crystal	symmetry	system	theory	remark	result	experiment
GeSi2N4	P21/m	In substituting for Ge, 1 in 4	HSEsol	-	computed maximum gap around the Fermi energy 4.098 eV; computed energy separation between the highest filled and lowest empty states 0.000 eV; maximum spin magnetic moment on a single atom 0.272 μB	-
orthorhombic Ba2SrZr2SnO9	Cmmm	-	HSE06+D3(BJ)-ATM	-	computed maximum gap around the Fermi energy 5.221 eV; computed energy separation between the highest filled and lowest empty states 5.221 eV	-
rhombohedral Al4C3	R-3m	-	HSE	-	computed maximum gap around the Fermi energy 2.152 eV; computed energy separation between the highest filled and lowest empty states 2.152 eV	band gap 2.0 eV (approximate value)
Ga2AlP3	P63mc	Si substituting for P (next to 3 Al and 1 Ga), 1 in 18	GGA-PBE	-	computed maximum gap around the Fermi energy 1.114 eV; computed energy separation between the highest filled and lowest empty states 0.000 eV	-
hexagonal CdTe	-	neutral Te on the Cd site, 36-atom cell	HSE	doubtful	computed maximum gap around the Fermi energy 1.339 eV	CdTe (P63mc): band gap 1.47 eV (film, UV-Vis absorption)
trigonal ZrO2	P-3m1	N at the O position, 8.33% N	HSE06@PBE	-	computed maximum gap around the Fermi energy 2.630 eV; computed energy separation between the highest filled and lowest empty states 1.988 eV; net spin magnetic moment per cell 1 μB; maximum spin magnetic moment on a single atom 0.263 μB	undoped ZrO2 (phase not stated): band gap 5.8 eV
zinc-blende Si0.5Ge0.5	F-43m	As at the Ge position, 1 in 16	GGA-PBEsol	-	computed maximum gap around the Fermi energy 0.378 eV; computed energy separation between the highest filled and lowest empty states 0.000 eV	Si0.5Ge0.5 (alloy, amorphous): optical gap 1.43 eV (film, hydrogenated a-Si,Ge:H, about 50 at.% Ge, magnetron sputtered, Tauc plot)
A-type Y2O3	-	Al at the Y position, 1 in 18	GGA-PBE	-	computed maximum gap around the Fermi energy 4.218 eV; computed energy separation between the highest filled and lowest empty states 4.218 eV	undoped Y2O3 (cubic, Ia-3): band gap 5.6 eV
orthorhombic ordered Mg0.4Zn0.6O	Imm2	Ag at the Mg position, 1 in 6	HSE	-	computed maximum gap around the Fermi energy 1.465 eV; computed energy separation between the highest filled and lowest empty states 1.220 eV; net spin magnetic moment per cell 1 μB; maximum spin magnetic moment on a single atom 0.376 μB	Mg0.4Zn0.6O (alloy, wurtzite, P63mc): optical gap 4.35 eV (film, 298 K, approximate, excitonic absorption edge, barrier layers, optical transmittance)
trigonal MgZn2O3	P3m1	N at the O position (next to 3 Mg and 1 Zn), 16.7% N	HSE03	-	computed maximum gap around the Fermi energy 0.246 eV; computed energy separation between the highest filled and lowest empty states 0.000 eV; net spin magnetic moment per cell 0.998 μB; maximum spin magnetic moment on a single atom 0.700 μB	MgZn2O3 (alloy, P63mc): band gap 3.99 eV (film, optical transmission)
NaCl-type CsF	-	Rb at the Cs position, 1 in 16	rev-vdW-DF2	-	computed maximum gap around the Fermi energy 5.292 eV; computed energy separation between the highest filled and lowest empty states 5.292 eV	undoped CsF (Fm-3m): band gap 10.0 eV
ferroelectric LiTaO3	-	neutral Ta on the Li site, 40-atom cell	GGA-PBEsol	-	computed maximum gap around the Fermi energy 2.683 eV; computed energy separation between the highest filled and lowest empty states 0.074 eV	undoped LiTaO3 (R3c): band gap 4.7 eV
Al2SbAs	P-4m2	-	HSE	-	computed maximum gap around the Fermi energy 1.341 eV; computed energy separation between the highest filled and lowest empty states 1.341 eV	-
trigonal GaAl2N3	P3m1	neutral Ga on the Al site (site 1 of 2), 24-atom cell	HSE06@PBE	-	computed maximum gap around the Fermi energy 4.248 eV; computed energy separation between the highest filled and lowest empty states 4.248 eV	GaAl2N3 (alloy, P63mc): band gap 4.87 eV (film, optical transmittance and reflectance)
Zn2HfSnO6	R3	Sb substituting for Sn, 1 in 4	GGA-PBEsol	-	computed maximum gap around the Fermi energy 1.796 eV; computed energy separation between the highest filled and lowest empty states 0.000 eV	-
rhombohedral ordered MgGe0.5Si0.5O3	R3	-	HSEsol	-	computed maximum gap around the Fermi energy 6.164 eV; computed energy separation between the highest filled and lowest empty states 6.164 eV	-